DFT results

According to DFT (PBEsol), intermetallic HfScW2Mo2 (space group Imm2) has a mass per unit volume of 12.21 g/cm3, an average nearest-neighbor distance ⟨dNN⟩ of 2.802 angstrom, a unit-cell parameter a of 5.289 angstrom, a b of 5.350 angstrom, a cell parameter along the c axis of 7.525 angstrom and a ⟨dNN⟩ (Sc site, 16-fold coordination) of 3.154 angstrom.
According to PBE+D3(BJ), Se3O4 (space group Pmmm) has a mass per unit volume of 4.033 g/cm3, an average nearest-neighbor distance ⟨dNN⟩ of 1.912 angstrom, a unit-cell parameter a of 5.224 angstrom, a b of 6.063 angstrom, a cell parameter along the c axis of 7.824 angstrom and a Se-site bond distance averaged over the first neighbor shell of 1.920 angstrom.
At the DFT (PBEsol) level, Ir2PtPdSi4 (iridium platinum palladium silicide) (space group Pm) shows a mass per unit volume of 11.46 g/cm3, an average nearest-neighbor distance ⟨dNN⟩ of 2.407 angstrom, a unit-cell parameter a of 5.419 angstrom, a b of 3.535 angstrom, a cell parameter along the c axis of 6.040 angstrom and a conventional-cell β of 90.62 deg.
At the DFT (PBEsol) level, Ag2NbOsO6 (silver niobium osmium oxide) (space group R-3) shows a mass per unit volume of 8.541 g/cm3, an average nearest-neighbor distance ⟨dNN⟩ of 2.028 angstrom, a unit-cell parameter a of 5.421 angstrom, a cell parameter along the c axis of 13.63 angstrom and a ⟨dNN⟩ (Ag site, 3-fold coordination) of 2.370 angstrom.
At the rev-vdW-DF2 level, In4C2Sn (space group R3m) shows a mass per unit volume of 6.640 g/cm3, an average nearest-neighbor distance ⟨dNN⟩ of 2.496 angstrom, a unit-cell parameter a of 3.576 angstrom, a cell parameter along the c axis of 40.79 angstrom and an In-site bond distance averaged over the first neighbor shell of 2.390 angstrom.
According to DFT (PBEsol), intermetallic IrCo2NiCu4 (space group P4/mmm) has a mass per unit volume of 11.36 g/cm3, an average nearest-neighbor distance ⟨dNN⟩ of 2.438 angstrom, a unit-cell parameter a of 2.863 angstrom, a cell parameter along the c axis of 11.11 angstrom and a ⟨dNN⟩ (Cu site, 14-fold coordination) of 2.618 angstrom.
At the DFT (PBE) level, Hf2PbC (hafnium lead carbide) (space group P6_3/mmc) shows a mass per unit volume of 13.12 g/cm3, an average nearest-neighbor distance ⟨dNN⟩ of 2.508 angstrom, a unit-cell parameter a of 3.379 angstrom, a cell parameter along the c axis of 14.75 angstrom and a ⟨dNN⟩ (Pb site, 12-fold coordination) of 3.271 angstrom. Experiment gives Hf2PbC (P63/mmc) a = 3.358 Å (powder).
At the r2SCAN meta-GGA level, Cs2LiInCl6 (cesium lithium indium chloride) (space group R-3m) shows a mass per unit volume of 3.536 g/cm3, an average nearest-neighbor distance ⟨dNN⟩ of 2.762 angstrom, a unit-cell parameter a of 7.336 angstrom, a cell parameter along the c axis of 36.29 angstrom and a ⟨dNN⟩ (In site, 6-fold coordination) of 2.529 angstrom. Measurements on Cs2LiInCl6 (R-3m) find a = 7.318, c = 36.24 Å (diffraction).
At the DFT (PBE) level, rhombohedral FeBiO3 (space group R3c) (remark: not the ground state) shows a mass per unit volume of 8.361 g/cm3, an average nearest-neighbor distance ⟨dNN⟩ of 2.060 angstrom, a unit-cell parameter a of 5.570 angstrom, a cell parameter along the c axis of 13.88 angstrom and a ⟨dNN⟩ (Fe site, 6-fold coordination) of 2.023 angstrom. Experiment gives FeBiO3 (R3c) a density of 8.331 g/cm³ (perovskite, from unit-cell volume) and a = 5.571, c = 13.872 Å (R3c, ceramic, 298 K, XRD Rietveld refinement).
According to r2SCAN meta-GGA, NbSnBaKO6 (space group F-43m) has a mass per unit volume of 5.966 g/cm3, an average nearest-neighbor distance ⟨dNN⟩ of 2.178 angstrom, a unit-cell parameter a of 8.138 angstrom and a ⟨dNN⟩ (Sn site, 6-fold coordination) of 2.075 angstrom.
At the DFT (PBEsol) level, Pb2TlNbO6 (lead thallium niobium oxide) (space group Amm2) shows a mass per unit volume of 8.769 g/cm3, an average nearest-neighbor distance ⟨dNN⟩ of 2.031 angstrom, a unit-cell parameter a of 8.130 angstrom, a b of 6.102 angstrom, a cell parameter along the c axis of 6.166 angstrom and a ⟨dNN⟩ (Tl site, 6-fold coordination) of 2.243 angstrom.
At the DFT (PBE) level, InAlN2 (space group Pna21) shows a mass per unit volume of 5.409 g/cm3, an average nearest-neighbor distance ⟨dNN⟩ of 1.970 angstrom, a unit-cell parameter a of 5.760 angstrom, a b of 6.694 angstrom, a cell parameter along the c axis of 5.409 angstrom and a minimum distance from In to any other atom of 2.166 angstrom.
According to DFT (PBE), bcc Fe (space group Im-3m) (started as bcc) has a mass per unit volume of 8.175 g/cm3, an average nearest-neighbor distance ⟨dNN⟩ of 2.452 angstrom, a unit-cell parameter a of 2.831 angstrom and a minimum distance from Fe to any other atom of 2.452 angstrom. Measurements on it find a density of 7.874 g/cm³ (bcc, 293 K) and a = 2.87 Å (α).
According to DFT (PBE), intermetallic MnMg2In (space group Fm-3m) has a mass per unit volume of 4.510 g/cm3, an average nearest-neighbor distance ⟨dNN⟩ of 2.967 angstrom, a unit-cell parameter a of 6.851 angstrom and a ⟨dNN⟩ (Mg site, 8-fold coordination) of 2.967 angstrom.
According to DFT (PBEsol), HfN (hafnium nitride) (space group P6_3/mmc) has a mass per unit volume of 13.51 g/cm3, an average nearest-neighbor distance ⟨dNN⟩ of 2.283 angstrom, a unit-cell parameter a of 3.120 angstrom, a cell parameter along the c axis of 5.613 angstrom and a ⟨dNN⟩ (Hf site, 6-fold coordination) of 2.283 angstrom. Experimentally, HfN (Fm-3m) has a density of 13.7 g/cm³.
At the DFT (PBE) level, intermetallic BaMgGa4 (space group Pmmm) shows a mass per unit volume of 4.839 g/cm3, an average nearest-neighbor distance ⟨dNN⟩ of 2.756 angstrom, a unit-cell parameter a of 4.438 angstrom, a b of 4.557 angstrom, a cell parameter along the c axis of 7.474 angstrom and a ⟨dNN⟩ (Mg site, 12-fold coordination) of 3.365 angstrom.